Computed values

Task: estimate the r²SCAN result for tetragonal Bi4Au4Sr (I4/m).
Answer: lowest zone-center optical phonon frequency (negative if imaginary) 32.62 cm-1

Q: What does r²SCAN give for tetragonal Sn2SrBa2O7 (I4/mmm) (at 10 GPa) (remark: doubtful)?
A: The hole effective mass m_h* harmonically averaged over directions is 2.451 m0.

Q: What does HSE give for FeSi2 (Cmce) (-3% biaxial strain in the (010) plane, other dimensions held)?
A: The calculated minimum vertical band gap is 1.931 eV, the hole effective mass m_h* harmonically averaged over directions is 0.289 m0, the E_strain is 35.41 meV per atom and the mean in-plane stress (negative in compression) is -16.88 GPa.
Experiment gives unstrained FeSi2 (Cmce) a hole mass of 0.9 m_e (multi-band fit to Udono's measured conductivity). Experiment gives unstrained FeSi2 (beta, Cmce) a smallest direct gap of 0.85 eV (optical).

Task: estimate the GGA-PBEsol result for orthorhombic Co2OS (Pmmn) (on the lattice of Mg2OS).
Answer: net spin moment 0.97 μB/atom

Task: estimate the rVV10 result for triclinic C14H4Cl6N4 (P-1) (remark: doubtful).
Answer: hole effective mass m_h* harmonically averaged over directions 4.023 m0

Q: What does LAK give for hexagonal GaMo2C (P-6m2) (+2.25% shear strain between [1-100] and [11-20])?
A: The Fermi-surface average of v_F is 3.844 10⁵ m/s.

Task: estimate the HSE12 result for In4GaB2P7 (Imm2) (+3% biaxial strain in the (010) plane).
Answer: calculated minimum vertical band gap 1.361 eV and median optical transition energy 5.116 eV

Q: What does PET-OMat-S (machine-learned potential) give for hexagonal AlHf4C2As (P-6m2)?
A: The G_VRH is 95.78 GPa, the Hill Young's modulus E_H is 236.5 GPa, the single-crystal elastic constant C11 is 260.2 GPa, the single-crystal elastic constant C12 is 81.33 GPa, the single-crystal elastic constant C13 is 94.86 GPa and the single-crystal elastic constant C33 is 274.3 GPa.

Q: What does GGA-PBEsol give for ScAsSb (P4/nmm)?
A: The E_form is -0.60 eV atom⁻¹.

Task: estimate the GGA-PBEsol result for Fe7Al (I4/mmm).
Answer: average volume per atom 11.1 Å^3/atom

Q: What does PET-OMat-S (machine-learned potential) give for hexagonal Au3PdNi8 (P-6m2)?
A: The single-crystal elastic constant C11 is 179.6 GPa, the single-crystal elastic constant C12 is 268.3 GPa, the single-crystal elastic constant C13 is 67.86 GPa, the single-crystal elastic constant C33 is 354.9 GPa and the single-crystal elastic constant C44 is 5.90 GPa.

Task: estimate the GGA-PBEsol result for NbPdSi (Pnma) (-2.4% biaxial strain in the (010) plane) (remark: doubtful: the average over energy may be far from the value at the Fermi level itself, and can even change the other way).
Answer: N(E) within ~0.4 eV of E_F 0.570 states/eV per atom